Computed values

EAM (force field) gives tetragonal PtAl$_2$ [I4/mmm] (biaxially strained by -1% in the (001) plane) (remark: without LO-TO splitting) a highest zone-center phonon of 284 cm-1.

GW (G₀W₀@PBEsol) predicts that cubic PbTiO$_3$ has a calculated smallest direct gap of 3.105 eV.

DFT (PBE) gives cubic VPtSi [F$\bar{4}$3m] a volume of 16.5 Å³/atom.

MACE-MPA-0 (machine-learned potential) predicts that cubic Cs$_2$AgAlF$_6$ [Fm$\bar{3}$m] has a lowest optical phonon at the zone centre (negative if imaginary) of 59.68 cm⁻¹.

DFT (PBE) gives orthorhombic CuGaAsCl [I2$_1$2$_1$2$_1$] (2 GPa) a lattice constant a of 5.708 Å, a lattice constant b of 5.877 Å, a lattice constant c of 10.51 Å, a density of 4.590 g/cm³, a mean distance to the nearest neighbour of 2.383 Å and a shortest distance from As to its first shell of neighbours of 2.329 Å.

DFT (PBE) gives L12-ordered Fe$_3$Pd a volume of 13.0 Å³/atom. Measurements on it find a volume of 13.91 Å³/atom (diffraction).

DFT (PBE) gives trigonal In$_2$AlN$_3$ [P$\bar{3}$m1] (8 GPa) a volume of 11.0 Å³/atom.

revPBE predicts that hexagonal Mg$_3$Ag [P6$_3$/mmc] has a calculated band gap of 0.00 eV. Experimentally, Mg3Ag (phase not stated) has a band gap of 0 eV (metallic, no gap).

DFT (PBEsol) predicts that trigonal MgFeTe$_2$ [P3m1] has a magnetic moment of 0.91 μB/atom.

DFT (r2SCAN) predicts that tetragonal Hf$_3$TiO$_8$ [I$\bar{4}$2m] (uniaxially strained by -2.4% along [110]) has a volume of 10.8 Å³/atom.

SevenNet-0 (machine-learned potential) gives tetragonal Fe$_2$Co$_3$Pt$_3$ [P$\bar{4}$m2] (remark: without LO-TO splitting) a highest zone-center phonon of 188 cm-1.

DFT (r2SCAN) predicts that monoclinic H$_4$MnO$_2$Br$_2$ [C2/m] (remark: not the ground state; doubtful) has an electron effective mass of 1.84 m_e.

PET-OMat-S (machine-learned potential) predicts that PbFe2HfO6 [R32] (remark: not the ground state; without LO-TO splitting) has a highest zone-center phonon of 654 cm-1.

PBE+U predicts that monoclinic MnFeIr$_2$O$_6$ [C2/m] has a lattice constant a of 10.79 Å, a lattice constant b of 6.091 Å, a lattice constant c of 3.873 Å and a β of the conventional cell of 108.7 °.

GFN1-xTB (tight binding) gives W2Mo2S7Se [Pm] (-1.5% biaxial strain in the (001) plane) (remark: doubtful: it relaxed to a cell whose proportions differ from the given one's by over 8%) a volume of 17.0 Å³/atom.

DFT (PBEsol) gives cubic Ga$_4$Sb$_3$P [P$\bar{4}$3m] a density of states within about 0.2 eV of the Fermi level of 0.020 states/eV per atom, a shear modulus (Hill average) of 34.12 GPa, a Young's modulus (Hill average) of 85.48 GPa, an elastic constant C11 of 90.39 GPa, an elastic constant C12 of 41.16 GPa and an elastic constant C44 of 42.47 GPa.

DFT (r2SCAN) gives B2 AlNi [Pm$\bar{3}$m] a density of states within about 0.2 eV of the Fermi level of 0.404 states/eV per atom and a mean Fermi velocity of 7.485 10⁵ m/s.

DFT (r2SCAN) gives monoclinic In$_3$AlAs$_4$ [Cm] (ordered, space group Cm, 46% unlike pairs) a density of 5.174 g/cm³, a mean distance to the nearest neighbour of 2.540 Å, a lattice constant a of 14.69 Å, a lattice constant b of 8.478 Å, a lattice constant c of 7.341 Å and a β of the conventional cell of 109.5 °.

DFT (PBE) predicts that tetragonal SrMnPb$_2$ [I4/mmm] (at the lattice parameters of SrMnSn$_2$) has a density of states within about 0.2 eV of the Fermi level of 0.807 states/eV per atom, a spin polarisation near the Fermi level of -20.40 % and a largest spin moment on one atom of 3.619 μB.

LAK predicts that orthorhombic ScPb$_2$NbO$_6$ [Amm2] (biaxially strained by -2% in the (001) plane) has a volume of 14.2 Å³/atom.

DFT (LDA) predicts that orthorhombic In$_3$AlB$_2$N$_6$ [Amm2] (remark: doubtful) has a density of states within about 0.4 eV of the Fermi level of 0.396 states/eV per atom.

DFT (PBE) predicts that Ti3C2Si [P63/mmc] (+1% uniaxial strain along [1-100]) has a density of states within about 0.4 eV of the Fermi level of 0.313 states/eV per atom.

GFN1-xTB (tight binding) gives WC-type VN [P$\bar{6}$m2] an energy relative to the rocksalt structure of 126.5 meV/atom.

WC predicts that alpha-Ti [P63/mmc] (+2.4% biaxial strain in the (0001) plane, other dimensions held) has a density of states within about 0.2 eV of the Fermi level of 1.107 states/eV per atom and a mean Fermi velocity of 2.677 10⁵ m/s.